First-principles data

crystal & symmetry & case & method & computed band gap [eV] & experiment \\
\hline
Hf4ZrTi2IrSi8 & Pm & - & optB88-vdW & 0.0 & - \\
Sn2S2SeTe & Cm & - & LDA & 0.0 & - \\
SrTe (strontium telluride) & - & thin (001)-oriented layer, about 13 Å thick, with Ba for the outermost Sr & HSE06@PBE & 2.3 & - \\
TiVGe2Si2 & C2 & (100) surface, 6.3 Å film & revPBE & 0.0 & - \\
Ti2CTeSe & Cmcm & - & HSE06 & 0.0 & - \\
orthorhombic Hf$_3$CN$_2$ & Immm & - & r2SCAN & 0.0 & - \\
tetragonal TiRu$_2$Al(110) & P4/mmm & 8.5 Å film & PBE & 0.0 & - \\
cubic Tm$_4$CdHgS$_8$ & F-43m & - & LDA & 0.0 & - \\
FeCoPtNi & P4mm & (110) surface, 7.3 Å film & LDA & 0.0 & - \\
orthorhombic CsPbBrCl$_2$ & Pmn2$_1$ & - & PBEsol & 3.0 & CsPbBrCl2 (alloy, Pnma): band gap 2.88 eV \\
CaAlSi & - & thin (11-20)-oriented layer, about 10 Å thick (on the ordered crystal's own axes), with Ba for the outermost Ca & PBEsol & 0.0 & - \\
rhombohedral SnGeSTe & R3m & - & HSE06 & 0.4 & - \\